Calculated properties

[PET-OMAD-S (machine-learned potential)] L21 TiCu2In: compression modulus = 125 GPa
[PET-OMAD-S (machine-learned potential)] V3W (Fm-3m): compression modulus = 196 GPa
[PBEsol] tetragonal YPS4 (#82): compression modulus = 30 GPa
[PBEsol] rhombohedral ZrHfN2 (#166), with the lattice vectors of ZrTiN2: compression modulus = 405 GPa
[PBEsol] rhombohedral CdCN2 (#166): compression modulus = 98 GPa
[PET-OMat-S (machine-learned potential)] Mg3InC (Pm-3m): compression modulus = 62 GPa
[PET-OMAD-S (machine-learned potential)] rhombohedral TaNb2B6 (#166): compression modulus = 258 GPa
[PBE] CaF2-type PtGa2: compression modulus = 109 GPa
[PET-OMAD-S (machine-learned potential)] scheelite SrWO4: compression modulus = 70 GPa; vs observed: bulk modulus 64 GPa
[PBEsol] tetragonal GaBP2 (#115), biaxially strained by -0.5% in the (001) plane: compression modulus = 121 GPa
[PBE] rock-salt HfC (Fm-3m): compression modulus = 241 GPa; vs observed: bulk modulus 241 GPa (298 K)
[PBEsol] Al2GaN3 (Immm): compression modulus = 254 GPa
[PET-OMAD-S (machine-learned potential)] In2AlP2Sb (P3m1): compression modulus = 59 GPa
[PBEsol] In2AlN3 (P-3m1): compression modulus = 202 GPa
[PET-OMAD-S (machine-learned potential)] Pt2Ga3 (P-3m1): compression modulus = 139 GPa
[PBEsol] anti-CdI2-type Ag2F: compression modulus = 106 GPa
[PET-OMat-S+D3(BJ) (machine-learned potential)] trigonal ScAlGaN3 (#156): compression modulus = 230 GPa
[PBEsol] MoB2 (P63/mmc): compression modulus = 299 GPa; vs observed: MoB2 (R-3m): bulk modulus 314 GPa (powder, synchrotron XRD in diamond anvil cell to 24.1 GPa)
[MACE-MPA-0 (machine-learned potential)] tetragonal MoTaNbC3 (#107): compression modulus = 348 GPa
[PET-OMAD-S (machine-learned potential)] tetragonal Sc2SeS (#123): compression modulus = 95 GPa
[LDA] CsCl-type LaTl: compression modulus = 60 GPa
[PBEsol] rhombohedral BeZnSeTe (#160): compression modulus = 63 GPa
[r2SCAN] NbTa (Pm-3m): compression modulus = 189 GPa
[PBEsol] trigonal Pb2MgS3 (#164): compression modulus = 65 GPa
[PET-OMat-S (machine-learned potential)] Ca2PbN2 (I4/mmm): compression modulus = 80 GPa
[PBEsol] tetragonal ZrTi2TaN4 (#99): compression modulus = 296 GPa
[PBEsol] CuAu-ordered GaAlN2: compression modulus = 196 GPa
[r2SCAN] B2 TiRu: compression modulus = 230 GPa
[PBEsol] rhombohedral ScInN2 (#166), strained +5.4% in shear between [0001] and [1-100]: compression modulus = 194 GPa
[MACE-MPA-0 (machine-learned potential)] tetragonal Hf2TaNbC4 (#123): compression modulus = 313 GPa
[PBEsol] Cu, pressure: 3 GPa: compression modulus = 180 GPa; vs observed: Cu (Fm-3m) at ambient pressure: bulk modulus 142 GPa (0 K)
[PBEsol] matlockite-type BaFCl: compression modulus = 48 GPa; vs observed: bulk modulus 62 GPa